Simulation summary

aluminum (space group Fm-3m), biaxially strained by -0.8% in the (111) plane
functional: PBEsol
volume: 16.0 Å³ per atom
experiment: unstrained Al (Fm-3m): volume = 16.41 Å³/atom (diffraction)